Simulation summary

Crystal  Space group  Case  measured  Functional  Remark  Result
Ti4NbMo3C4  R3m  -  -  HSE06 hybrid DFT  -  density of states within about 0.4 eV of the Fermi energy 0.555 states/eV per atom
Zr2NiAl  Pmm2  -  -  HSE06 hybrid DFT  -  calculated VBM–CBM gap 0.00 eV
Al3B2P3As2  R3m  -1.5% biaxial strain in the (0001) plane  -  MACE-MPA-0 (machine-learned potential)  without LO-TO splitting  highest Γ-point phonon frequency 545 1/cm
VTiSiGe3  C2  -  -  MS0  -  density of states within about 0.2 eV of the Fermi energy 0.384 states/eV per atom
L12 Ni3Sn  Pm-3m  -  volume = 13.03 Å³/atom (diffraction)  r2SCAN meta-GGA  -  volume 12.6 Å³/atom
Ti2Pd2Ni2InAl  P-4m2  -  -  DFT (PBEsol)  -  formation enthalpy -0.57 eV per atom
tungsten mononitride (WN)  P6_3mc  -  WN (δ, WC-type, P-6m2): formation enthalpy = -24.5 kJ/mol (298 K)  r2SCAN meta-GGA  -  formation enthalpy -0.27 eV per atom
IrCu4Al5  P4/m  -  -  DFT (PBEsol)  -  lowest zone-center optical phonon frequency (negative if imaginary) 93.31 1/cm; phonon-limited in-plane resistivity ρab at room temperature 16.09 μΩ·cm; phonon-limited electrical resistivity ρc at room temperature 14.64 μΩ·cm; λep 0.458; electron mean free path λ (300 K) 10.72 nm
Ni5Cu  P4/mmm  on the lattice of Ni5Ag  -  EAM (force field)  -  lowest zone-center optical phonon frequency (negative if imaginary) 77.84 1/cm
LaZnSi  I4_1md  -  -  MACE-MPA-0 (machine-learned potential)  -  bulk modulus K 67 GPa
Ag2InAlO4  P-3m1  -  -  DFT (PBEsol)  without LO-TO splitting  highest Γ-point phonon frequency 681 1/cm
Ir2Cu2Ni  C2/m  -  -  r²SCAN+SOC  -  density of states within about 0.2 eV of the Fermi energy 0.845 states/eV per atom; maximum spin magnetic moment on a single atom 0.454 Bohr magnetons; largest absolute orbital contribution to an atom's magnetic moment 0.043 Bohr magnetons
Y3ScAg6  Amm2  -  -  PET-MAD-S 1.6 (machine-learned potential)  -  bulk modulus K 70 GPa
Al5P3BiSb  R3m  +5.4% shear strain between [1-100] and [0001]  -  PET-MAD-S 1.6 (machine-learned potential)  -  strain energy Es 6.514 meV atom⁻¹; shear component of the stress tensor 1.607 GPa
ordered LaTe0.5S0.5  R3m  -  -  HISS  doubtful: the average over energy may be far from the value at the Fermi level itself, and can even change the other way  density of states within about 0.2 eV of the Fermi energy 0.094 states/eV per atom
Ca4Co  Pm-3m  -  -  LAK  -  volume 35.1 Å³/atom